DFT (r2SCAN) predicts that CsCl-type MgAg has a volume of 18 Å³ per atom. Experiment gives it a volume of 16.85 Å³/atom (diffraction). DFT (PBE) predicts that a (11-20) slab of MnFeSe2 (P-3m1, #164) (7.6 Å film) has a density of states within about 0.2 eV of the Fermi level of 0.951 states/eV per atom, a spin polarisation near the Fermi level of -0.62 % and a largest spin moment on one atom of 3.760 μB. DFT (PBE) gives a Pt dopant on a Pd site in PdPb2 (I4/mcm, #140) (1 in 8) a substitution energy of 0.2 eV. r2SCAN+rVV10 predicts that a sheet of 1T-hafnium(IV) selenide (P-3m1, #164) (4 layers) has an ionization potential of 5.8 eV. DFT (PBE) predicts that HfTi2Ni3Sn3 (Imm2) has a density of 8.229 g/cm³, a mean distance to the nearest neighbour of 2.570 Å, a lattice constant a of 4.249 Å, a lattice constant b of 12.74 Å, a lattice constant c of 6.014 Å and a mean distance from Ti to its 4 nearest neighbours of 2.591 Å. DFT (PBE) gives a (11-20) slab of SrGeMoO6 (P312, #149) (10.3 Å film) a calculated smallest direct gap of 2.183 eV. DFT (PBE) gives a Mg dopant on an Al site (next to 3 As and 1 Sb) in Ga2Al3As4Sb (Cm, #8) (1 in 9) a calculated widest gap near the Fermi level of 0.351 eV and a calculated gap between filled and empty levels of 0.000 eV. DFT (PBEsol) gives a (11-20) slab of CdGePAs (R3m, #160) (4.1 Å film) a mean distance to the nearest neighbour of 2.359 Å, a distance between the film's outermost nuclei of 3.139 Å and a shortest distance between two atoms of 2.247 Å. hybrid DFT (HSE06) gives a (110) slab of CuSi2N3 (Cmc2_1, #36) (4.7 Å film) a calculated band gap of 4.2 eV. DFT (r2SCAN) gives a sheet of TiPS3 (R-3, #148) (3 layers) (remark: doubtful) a net magnetic moment of 0.2 μB per atom. hybrid DFT (HSE06) predicts that GeSiO4 (Pmn21) has a calculated band gap of 4.9 eV. hybrid DFT (HSE06) predicts that BiSbSe2Te (R3m, #160) has a calculated smallest direct gap of 0.686 eV. Experimentally, BiSbSe2Te (alloy, R-3m) has a band gap of 0.16 eV (300 K, onset of infrared transmittance).